DFT results

PbBi2S4 (space group Pnma) by B3LYP (remark: it relaxed far from the starting structure) -> a-axis lattice constant 12.909 angstrom, unit cell dimension b 4.101 angstrom, cell length c 15.191 angstrom; vs experiment: a = 11.742, b = 4.081, c = 14.522 Å (diffraction, on the paper's own axes)
EuGeLi2S4 (space group I-42m) by AM05 -> a-axis lattice constant 6.515 angstrom, cell length c 7.523 angstrom; vs experiment: a = 6.545, c = 7.696 Å (tetragonal, 173 K)
FeB-type SiTh by OFR2 -> a-axis lattice constant 7.910 angstrom, unit cell dimension b 4.116 angstrom, cell length c 5.861 angstrom; vs experiment: a = 7.88, b = 4.15, c = 5.89 Å (diffraction, on the paper's own axes)
Al4BaSe7 (space group Pc) by LAK -> a-axis lattice constant 7.757 angstrom, unit cell dimension b 6.641 angstrom, cell length c 14.988 angstrom, crystallographic angle β 120.94 °
H3InO3 (space group R-3) by AM05 -> a-axis lattice constant 11.261 angstrom, cell length c 6.836 angstrom
body-centered cubic Mo by optB88-vdW -> a-axis lattice constant 3.161 angstrom; vs experiment: a = 3.147 Å (bcc, extrapolated to zero carbon content)
Fe2Ta (space group P6_3/mmc) by LAK -> a-axis lattice constant 4.971 angstrom, cell length c 8.070 angstrom; vs experiment: a = 4.81, c = 7.86 Å (C14)
tetragonal H2Mg by PBE+D3 -> a-axis lattice constant 4.434 angstrom, cell length c 2.988 angstrom; vs experiment: a = 4.517, c = 3.021 Å (rutile, 298 K)
CsNO3 (space group P3_1) by r²SCAN -> a-axis lattice constant 10.886 angstrom, cell length c 7.702 angstrom; vs experiment: a = 10.95, c = 7.716 Å (II (trigonal), 298 K)
CdI2-type I2Mg by RPBE (remark: it relaxed far from the starting structure) -> a-axis lattice constant 4.283 angstrom, cell length c 8.664 angstrom; vs experiment: a = 4.14, c = 6.9 Å (CdI2 type)
Ba4Ga4SnSe12 (space group P-421c) by HSE -> a-axis lattice constant 13.812 angstrom, cell length c 6.529 angstrom; vs experiment: a = 13.607, c = 6.51 Å (tetragonal)
GeP4Rb4S12 (space group C2/c) by revPBE (remark: it relaxed far from the starting structure) -> a-axis lattice constant 14.085 angstrom, unit cell dimension b 8.715 angstrom, cell length c 25.626 angstrom, crystallographic angle β 106.57 °
B11 AgTi (space group P4/nmm) by vdW-DF2 -> a-axis lattice constant 2.985 angstrom, cell length c 8.490 angstrom; vs experiment: a = 2.903 Å
AgRb2S4V (space group Fddd) by revTPSS -> a-axis lattice constant 5.770 angstrom, unit cell dimension b 13.605 angstrom, cell length c 23.596 angstrom; vs experiment: a = 5.82, b = 13.359, c = 23.184 Å (diffraction, on the paper's own axes)
Ba3Sr2Ti5O15 (space group C2/m) by HSE -> a-axis lattice constant 16.726 angstrom, unit cell dimension b 5.580 angstrom, cell length c 6.834 angstrom, crystallographic angle β 105.80 °
Al2Mn3O12Si3 garnet by r2SCAN+D3 (remark: D3 may have made this false) -> a-axis lattice constant 11.569 angstrom; vs experiment: a = 11.614 Å (spessartine, synthetic end member)
BaF4Mg (space group Cmc2_1) by HSEsol -> a-axis lattice constant 4.072 angstrom, unit cell dimension b 14.458 angstrom, cell length c 5.796 angstrom; vs experiment: a = 4.121, b = 14.488, c = 5.815 Å (150 K, diffraction, on the paper's own axes)
YAu3 (space group Pmmn) by rVV10 -> a-axis lattice constant 5.078 angstrom, unit cell dimension b 6.293 angstrom, cell length c 5.199 angstrom
H2Pr (space group Fm-3m) by BEEF-vdW -> a-axis lattice constant 5.575 angstrom; vs experiment: a = 5.517 Å (fcc)
hexagonal Mn5Si3 (space group P6_3/mcm) by r²SCAN -> a-axis lattice constant 6.959 angstrom, cell length c 4.821 angstrom; vs experiment: a = 6.898, c = 4.802 Å (hexagonal D8_8)
spinel CdCr2Se4 (space group Fd-3m) by GGA-PBE -> a-axis lattice constant 10.863 angstrom; vs experiment: a = 10.75 Å (spinel, 298 K)
D03 AlFe3 by optB86b-vdW -> a-axis lattice constant 5.698 angstrom; vs experiment: a = 5.812 Å (cubic)
B8Cd12Ge17O58 (space group P-4) by r2SCAN0 -> a-axis lattice constant 14.874 angstrom, cell length c 4.676 angstrom; vs experiment: a = 14.928, c = 4.697 Å (293 K, diffraction)
vacancy-ordered double perovskite Br6Cs2Te by vdW-DF3-opt2 -> a-axis lattice constant 10.833 angstrom; vs experiment: a = 10.888 Å
antifluorite Na2Te by GGA-PBEsol -> a-axis lattice constant 7.258 angstrom; vs experiment: a = 7.32 Å (CaF2 type)
NaSmP2S6 (space group P21/c) by r2SCAN+rVV10 -> a-axis lattice constant 11.541 angstrom, unit cell dimension b 7.304 angstrom, cell length c 11.045 angstrom, crystallographic angle β 111.41 °
H-form O10P4 by HSE (remark: it relaxed far from the starting structure) -> a-axis lattice constant 11.311 angstrom, cell length c 13.858 angstrom; vs experiment: a = 10.31, c = 13.3 Å (metastable rhombohedral, hexagonal axes)
Ag7PbP3S12 (space group P21/c) by MS2 -> a-axis lattice constant 10.750 angstrom, unit cell dimension b 9.776 angstrom, cell length c 21.496 angstrom, crystallographic angle β 118.85 °
HKO (space group P2_1/c) by rev-vdW-DF2 -> a-axis lattice constant 5.634 angstrom, unit cell dimension b 3.943 angstrom, cell length c 7.886 angstrom, crystallographic angle β 110.85 °; vs experiment: a = 5.947 Å (77 K, neutron powder diffraction, on the paper's own axes)
CuGeLa3Se7 (space group P6_3) by MS2 -> a-axis lattice constant 10.724 angstrom, cell length c 6.150 angstrom; vs experiment: a = 10.725 Å (hexagonal)
FeSi-type AlPt by vdW-DF3-opt2 -> a-axis lattice constant 4.891 angstrom; vs experiment: a = 4.863 Å (FeSi type, powder XRD with LaB6 standard)
InP2Se6Tl (space group P-1) by GGA-PBEsol -> a-axis lattice constant 6.434 angstrom, unit cell dimension b 7.572 angstrom, cell length c 12.063 angstrom, interaxial angle alpha 100.77 °, crystallographic angle β 93.63 °, unit cell angle ∠(a, b) 113.22 °